Simulation summary

Q: What does PBE0 give for AcZrNbO6 (space group P312)?
A: The ΔH<sub>f</sub> is -3.36 eV atom⁻¹.

Q: What does r2SCAN meta-GGA give for wurtzite BeO (space group P63mc)?
A: The ΔH<sub>f</sub> is -2.97 eV atom⁻¹.
Experimentally, BeO (P63mc) has a formation enthalpy of -609.4 kJ/mol, or -3.158 eV/atom (298 K, Kubaschewski thermochemical tables).

Q: What does r2SCAN+U give for InSc<sub>2</sub>Cu<sub>3</sub>O<sub>6</sub> (space group P6<sub>3</sub>/mcm, No. 193)?
A: The ΔH<sub>f</sub> is -2.24 eV atom⁻¹.

Task: estimate the r2SCAN+rVV10 result for Mo<sub>2</sub>CrN<sub>6</sub>H<sub>6</sub> (space group P6<sub>3</sub>/mcm, No. 193).
Answer: ΔH<sub>f</sub> -0.50 eV atom⁻¹

Q: What does DFT (PBEsol) give for RuTcSi (space group I4mm, No. 107)?
A: The ΔH<sub>f</sub> is -0.42 eV atom⁻¹.

Task: estimate the r2SCAN meta-GGA result for MnTa (space group Pm-3m, No. 221).
Answer: ΔH<sub>f</sub> -0.13 eV atom⁻¹

Task: estimate the r2SCAN+D4 result for Ge<sub>5</sub>S<sub>6</sub> (space group C2/m, No. 12).
Answer: ΔH<sub>f</sub> -0.30 eV atom⁻¹

Task: estimate the HSE06+D3 result for BaAg2Se2 (space group Pnma).
Answer: ΔH<sub>f</sub> -1.07 eV atom⁻¹

Task: estimate the DFT (PBEsol) result for Ti<sub>4</sub>Lu<sub>3</sub>LaO<sub>14</sub> (space group R32, No. 155).
Answer: ΔH<sub>f</sub> -3.37 eV atom⁻¹

Task: estimate the DFT (PBEsol) result for half-Heusler PtScSb.
Answer: ΔH<sub>f</sub> -1.19 eV atom⁻¹

Q: What does r2SCAN meta-GGA give for Nb<sub>2</sub>TiB (space group Pmmn, No. 59)?
A: The ΔH<sub>f</sub> is -0.41 eV atom⁻¹.

Q: What does r2SCAN+rVV10 give for HoLiS<sub>2</sub> (space group R-3m, No. 166)?
A: The ΔH<sub>f</sub> is -2.15 eV atom⁻¹.

Task: estimate the r2SCAN meta-GGA result for half-Heusler AlLiSi.
Answer: ΔH<sub>f</sub> -0.25 eV atom⁻¹

Q: What does r2SCAN meta-GGA give for VO (space group P6<sub>3</sub>/mmc, No. 194)?
A: The ΔH<sub>f</sub> is -2.22 eV atom⁻¹.
Experimentally, VO (face-centred cubic, Fm-3m) has a formation enthalpy of -431.8 kJ/mol (298 K).

Task: estimate the r2SCAN+U result for Ag<sub>2</sub>Ni<sub>3</sub>Mn<sub>3</sub>FePtAs<sub>2</sub>O<sub>24</sub>P<sub>4</sub> (space group P2, No. 3).
Answer: ΔH<sub>f</sub> -1.82 eV atom⁻¹

Task: estimate the r2SCAN meta-GGA result for Bi<sub>3</sub>PbLi<sub>3</sub>Te<sub>7</sub> (space group R3, No. 146).
Answer: ΔH<sub>f</sub> -0.58 eV atom⁻¹

Task: estimate the r2SCAN+U result for VRhSr<sub>2</sub>O<sub>6</sub> (space group I4/m, No. 87).
Answer: ΔH<sub>f</sub> -2.49 eV atom⁻¹

Q: What does r2SCAN meta-GGA give for GaPdLi (space group P-3m1, No. 164)?
A: The ΔH<sub>f</sub> is -0.62 eV atom⁻¹.

Task: estimate the r2SCAN+U result for double perovskite TiMnLa<sub>2</sub>O<sub>6</sub>.
Answer: ΔH<sub>f</sub> -3.39 eV atom⁻¹

Task: estimate the r2SCAN meta-GGA result for ZnBeP2ON4 (space group Cmc21).
Answer: ΔH<sub>f</sub> -0.97 eV atom⁻¹

Q: What does r2SCAN meta-GGA give for B3 MgSe?
A: The ΔH<sub>f</sub> is -1.47 eV atom⁻¹.
Experiment gives MgSe (NaCl type (B1), Fm-3m) a formation enthalpy of -272 kJ/mol (298 K).

Q: What does r2SCAN meta-GGA give for Sc6TeO12 (space group R-3)?
A: The ΔH<sub>f</sub> is -2.99 eV atom⁻¹.

Q: What does r2SCAN meta-GGA give for CoHf<sub>2</sub> (space group I4/mcm, No. 140) (spin polarization neglected)?
A: The ΔH<sub>f</sub> is -0.20 eV atom⁻¹.

Q: What does HSE06 hybrid DFT give for MoB<sub>2</sub>O<sub>6</sub> (space group C2, No. 5)?
A: The ΔH<sub>f</sub> is -2.17 eV atom⁻¹.